DFT results

[HSEsol] CsCl-type CsBr: a-axis length = 4.249 angstrom; vs expt.: a = 4.29 Å (CsCl type (B2), 298 K)
[HSE06] cubic perovskite RbCoF₃: a-axis length = 4.144 angstrom; vs expt.: a = 4.13 Å
[MS2] Co2Al5 (P63/mmc): a-axis length = 7.613 angstrom, c-axis lattice parameter = 7.527 angstrom; vs expt.: a = 7.656, c = 7.593 Å
[r2SCANh] rhombohedral Bi2Te3 (R-3m): a-axis length = 4.400 angstrom, c-axis lattice parameter = 32.513 angstrom; vs expt.: a = 4.35 Å
[vdW-DF3-opt2] Mg3Cd (P63/mmc): a-axis length = 6.254 angstrom, c-axis lattice parameter = 5.062 angstrom; vs expt.: a = 6.28, c = 5.08 Å (DO19)
[revTPSS] NaAsS₂ (P2₁/c): a-axis length = 5.877 angstrom, unit cell dimension b = 11.578 angstrom, c-axis lattice parameter = 5.598 angstrom, interaxial angle β = 90.69 °
[vdW-DF2] Eu (Im3̄m): a-axis length = 4.429 angstrom
[revPBE+D3] thenardite-type Ag₂SO₄: a-axis length = 5.652 angstrom, unit cell dimension b = 10.896 angstrom, c-axis lattice parameter = 12.710 angstrom; vs expt.: a = 5.82 Å (oF56, on the paper's own axes)
[r2SCANh] tetragonal Cd₃P₂: a-axis length = 8.777 angstrom, c-axis lattice parameter = 12.320 angstrom; vs expt.: a = 8.74, c = 12.28 Å (D5_9)
[LDA] RbCu2VS4 (Ama2): a-axis length = 7.145 angstrom, unit cell dimension b = 17.600 angstrom, c-axis lattice parameter = 5.267 angstrom; vs expt.: a = 7.382, b = 18.187, c = 5.413 Å (293 K, diffraction, on the paper's own axes)
[PBEsol] Cs2Sb (Pnma) (remark: it relaxed far from the starting structure): a-axis length = 16.222 angstrom, unit cell dimension b = 6.437 angstrom, c-axis lattice parameter = 10.790 angstrom; vs expt.: a = 15.985, b = 6.319, c = 10.995 Å (diffraction, on the paper's own axes)
[HSE06] Mo₂S₃ (P2₁/m): a-axis length = 6.066 angstrom, unit cell dimension b = 3.182 angstrom, c-axis lattice parameter = 8.651 angstrom, interaxial angle β = 102.62 °
[LAK] Cu (Fm-3m): a-axis length = 3.656 angstrom; vs expt.: a = 3.615 Å (fcc, precise measurement)
[rev-vdW-DF2] Nb₅Ga₃ (I4/mcm): a-axis length = 10.304 angstrom, c-axis lattice parameter = 5.052 angstrom; vs expt.: a = 10.32, c = 5.06 Å (W5Si3 type)
[revPBE+D3] wolframite-type MgMoO₄ (P2/c): a-axis length = 4.701 angstrom, unit cell dimension b = 5.724 angstrom, c-axis lattice parameter = 4.902 angstrom, interaxial angle β = 90.00 °
[PBEsol] ZrSe₃ (P2₁/m): a-axis length = 5.345 angstrom, unit cell dimension b = 3.720 angstrom, c-axis lattice parameter = 9.497 angstrom, interaxial angle β = 97.17 °; vs expt.: a = 5.411, b = 3.749, c = 9.44 Å (on the paper's own axes)
[revTPSS] defect chalcopyrite HgGa2S4 (I-4): a-axis length = 5.598 angstrom, c-axis lattice parameter = 10.252 angstrom; vs expt.: a = 5.507, c = 10.23 Å (defect chalcopyrite, 298 K)
[r2SCANh] LiZnN (F4̄3m): a-axis length = 4.853 angstrom; vs expt.: a = 4.88 Å (antifluorite type)
[r2SCANh] RbClO3 (R3m): a-axis length = 6.075 angstrom, c-axis lattice parameter = 8.092 angstrom; vs expt.: a = 6.09, c = 8.13 Å (G0_7 type)
[rev-vdW-DF2] scheelite-type ZrGeO₄: a-axis length = 4.892 angstrom, c-axis lattice parameter = 10.615 angstrom; vs expt.: a = 4.87, c = 10.57 Å (scheelite type)
[PBE] Bi₆Cu₃S₁₀I (Pnma): a-axis length = 17.716 angstrom, unit cell dimension b = 4.032 angstrom, c-axis lattice parameter = 27.634 angstrom; vs expt.: a = 17.476, b = 4.008, c = 27.391 Å (296 K, diffraction, on the paper's own axes)
[LDA] L12 TaRh₃: a-axis length = 3.820 angstrom; vs expt.: a = 3.86 Å (L1_2)
[r2SCAN] NaCl-type KH: a-axis length = 5.654 angstrom; vs expt.: a = 5.7 Å (B1)
[BLYP] Sc₅Si₃ (P6₃/mcm): a-axis length = 7.955 angstrom, c-axis lattice parameter = 5.939 angstrom; vs expt.: a = 7.861, c = 5.812 Å (cell quoted from ICSD entry 23932)
[PBE] Heusler Ni2HfAl (Fm-3m): a-axis length = 6.097 angstrom; vs expt.: a = 6.08 Å
[revPBE+D3] antifluorite Be₂C: a-axis length = 4.241 angstrom; vs expt.: a = 4.34 Å (CaF2 type)
[r2SCANh] β-HfB₂O₅: a-axis length = 4.376 angstrom, unit cell dimension b = 6.891 angstrom, c-axis lattice parameter = 8.950 angstrom, interaxial angle β = 90.72 °; vs expt.: a = 4.385, b = 6.906, c = 8.976 Å (X-ray diffraction, on the paper's own axes)
[PBE] K2EuSiSe5 (P21/c): a-axis length = 11.781 angstrom, unit cell dimension b = 9.996 angstrom, c-axis lattice parameter = 8.960 angstrom, interaxial angle β = 90.53 °
[r2SCAN+D3] gadolinium orthoferrite (GdFeO₃): a-axis length = 5.602 angstrom, unit cell dimension b = 7.634 angstrom, c-axis lattice parameter = 5.317 angstrom; vs expt.: a = 5.346, b = 5.6, c = 7.662 Å (orthorhombic perovskite, 293 K, Pbnm setting, powder XRD, on the paper's own axes)
[revPBE] Ag (Fm3̄m): a-axis length = 4.192 angstrom; vs expt.: a = 4.08 Å
[r2SCAN+rVV10] Hf2InC MAX phase (P63/mmc): a-axis length = 3.304 angstrom, c-axis lattice parameter = 14.730 angstrom; vs expt.: a = 3.304 Å (powder, X-ray diffraction)
[HSE06+D3] β-pyrochlore CsOs₂O₆: a-axis length = 10.088 angstrom; vs expt.: a = 10.149 Å (β-pyrochlore)